The (010) surface plane of Ca$_2$PbO$_4$ (calcium plumbate) (space group Pbam, No. 55) (4.9 Å film) was studied in HSE06@PBE, where its calculated energy band gap equals 3.14 eV. In experiments on bulk Ca2PbO4 (orthorhombic, Pbam), the band gap is 2.94 eV (powder).

HfSSe (space group P3m1) was studied in DFT-HSE06, where its calculated energy band gap equals 1.24 eV.

Within HSE06@PBE, the (0001) surface plane of SnO$_2$ (tin dioxide) (space group P3$_1$21, No. 152) (10.6 Å film) is found to have a calculated energy band gap of 3.30 eV. In the lab, bulk SnO2 (tetragonal) shows a band gap of 3.6 eV (bulk value).

BaMoP2O8 (space group C2/m) was studied in PW91, where its calculated energy band gap equals 0.00 eV.

W$_3$CrMo$_2$N$_6$ (space group R3, No. 146) was studied in DFT-PBE, where its calculated energy band gap equals 0.00 eV.

Within AM05, Sc2In2AlN5 (space group Imm2) is found to have a calculated energy band gap of 1.40 eV.

Within PBE+D3(BJ), a two-dimensional crystal of NbWTe₄ (space group Cm) (1 layer) is found to have a calculated energy band gap of 0.00 eV.

Within WC, a sheet of V2F3Br3 is found to have a calculated energy band gap of 0.00 eV.